At the r2SCAN meta-GGA level, orthorhombic Sr2TiSiO6 (Pnma, no. 62) (no spin) shows a ρ_calc of 4.33 g/cm^3 and an E_coh per atom of 6.27 eV per atom.
At the r2SCAN meta-GGA level, orthorhombic ZrFeSn2 (Cmcm, no. 63) shows a mean atomic volume of 19.7 Å3/atom.
At the DFT (PBEsol) level, the (100) surface plane of monoclinic KSr2RuNb2O9 (P2/m, no. 10) shows a surface energy of 1.04 J/m2.
At the HSE06 hybrid DFT level, Mg5Si2O8F2 (P21/c) shows a calculated energy band gap of 7.02 eV.
At the DFT (PBEsol) level, trigonal NaLa2Nb6W3Te3O36 (P-3m1, no. 164) shows a net magnetic moment μ of 0.00 Bohr magnetons per atom.
At the r2SCAN meta-GGA level, cubic Cd3IrO6 (Ia-3, no. 206) shows a ΔEf of -1.03 eV per atom.
According to r2SCAN+rVV10, monoclinic KAg3Se2 (C2/m, no. 12) has a mean atomic volume of 23.4 Å3/atom. When it is measured, the volume is 23.98 Å³/atom (diffraction).
According to r2SCAN meta-GGA, tetragonal CuGaMoO5 (P4/nmm, no. 129) has a ΔEf of -1.64 eV per atom.
At the r2SCAN meta-GGA level, monoclinic Cu2NbO3 (C2/m, no. 12) shows a calculated minimum direct band gap of 1.02 eV.
According to r2SCAN+rVV10, monoclinic Mn2Zn3Sb4 (P21, no. 4) (remark: the magnetic order is undecided) has a highest magnetic moment on any atom of 3.92 Bohr magnetons, a volume magnetization μ0M of 0.44 T, an absolute spin polarisation at the Fermi level of 21 % and an energetic preference for ferromagnetism over the lowest-lying alternative ordering of 0.0 meV per magnetic atom.
At the r2SCAN meta-GGA level, monoclinic ZnBe2Si3N6 (C2, no. 5) shows a mean atomic volume of 9.0 Å3/atom.
At the r2SCAN meta-GGA level, Ca2FeCu2ZnAs4 (P3m1) shows a highest magnetic moment on any atom of 3.18 Bohr magnetons and an energetic preference for ferromagnetism over the lowest-lying alternative ordering of -277 meV per magnetic atom.
At the r2SCAN meta-GGA level, orthorhombic CoZnGa (Pmmm, no. 47) shows a calculated energy band gap of 0.00 eV.
At the r2SCAN+rVV10 level, the (112) surface plane of orthorhombic Cs2TiS3 (Cmcm, no. 63) shows a surface energy of 0.33 J/m2.
According to r2SCAN meta-GGA, orthorhombic Ti3NbFe6Sb4 (Cmm2, no. 35) has a K0 of 129 GPa.
At the r2SCAN meta-GGA level, orthorhombic Ti3SiO (Cmcm, no. 63) shows a shear modulus μ of 101 GPa and a Young's modulus of 256 GPa.
At the r2SCAN meta-GGA level, Cs2BaTiSe5 (P21) (gap: HSE06, wavelength: 589, thickness: 500) shows a calculated EP at the smallest direct gap of 0.00 eV.
According to r2SCAN+rVV10, cubic TiPdSb (F-43m, no. 216) has a ρ_calc of 7.68 g/cm^3, an energy above the lowest-energy combination of other phases of 82 meV atom⁻¹, an E_coh per atom of 4.61 eV per atom and a density of states at the Fermi level of 0.75 per eV per atom.
According to r2SCAN+U, monoclinic YNiO(BO3) (P21/c, no. 14) has a ΔEf of -2.74 eV per atom.
At the r2SCAN meta-GGA level, tetragonal V9Cr3Ni4 (P4/mmm, no. 123) shows a ΔEf of -0.03 eV per atom.
According to r2SCAN meta-GGA, rhombohedral NaLiSn2 (R-3m, no. 166) has a ρ_calc of 4.24 g/cm^3, an energy above the lowest-energy combination of other phases of 56 meV atom⁻¹, an E_coh per atom of 2.54 eV per atom and a density of states at the Fermi level of 0.23 per eV per atom.
At the the learned potential PET-MAD, at its own relaxed structure and not DFT's level, monoclinic hafnium dioxide (P21/m, no. 11) shows an equilibrium volume predicted by a machine-learned interatomic potential of 11.59 Å3/atom, a MLIP formation energy (MLIP-relaxed structures) of -3.782 eV per atom and a MLIP energy above competing phases (MLIP-relaxed structures) of 27 meV atom⁻¹. In experiments on HfO2 (P21/c), the volume is 11.53 Å³/atom (diffraction) and the formation enthalpy is -1145 kJ/mol, or -3.955 eV/atom (298 K, Barin thermochemical tables).
According to r2SCAN meta-GGA, tetragonal Ta4Si (P4/mbm, no. 127) has a ρ_calc of 14.71 g/cm^3, an energy above the lowest-energy combination of other phases of 101 meV atom⁻¹, an E_coh per atom of 7.59 eV per atom and a density of states at the Fermi level of 0.75 per eV per atom.
According to r2SCAN+U+rVV10, monoclinic CoInTeO5 (P21, no. 4) has a ρ_calc of 6.72 g/cm^3 and an energy above the lowest-energy combination of other phases of 66 meV atom⁻¹.
At the HSE06 hybrid DFT level, monoclinic sodium beryllate (P21/c, no. 14) shows a calculated minimum direct band gap of 4.54 eV.
According to r2SCAN meta-GGA, orthorhombic La2TiAu4O2 (Cmcm, no. 63) has a mean atomic volume of 19.0 Å3/atom.
At the r2SCAN meta-GGA level, the (110) surface plane of orthorhombic TaNb2N5 (Cmc21, no. 36) shows a surface energy of 1.12 J/m2.
According to r2SCAN meta-GGA, orthorhombic CoNi5Ga3GeAs2 (Pmn21, no. 31) has a mean atomic volume of 13.2 Å3/atom.
According to r2SCAN+rVV10, BaYAuTeSe2 (C2/m) has a ΔEf of -1.63 eV per atom.
At the HSE06 hybrid DFT level, alpha-phosphorus(V) nitride (C2/c, no. 15) shows a calculated minimum direct band gap of 5.33 eV.
According to r2SCAN meta-GGA, aragonite-type strontium carbonate has a ΔEf of -2.46 eV per atom. Experimentally, it has a formation enthalpy of -1220.1 kJ/mol (298 K).
At the r2SCAN+rVV10 level, the (010) surface plane of β-boric oxide shows a VBM depth below vacuum of 8.28 eV.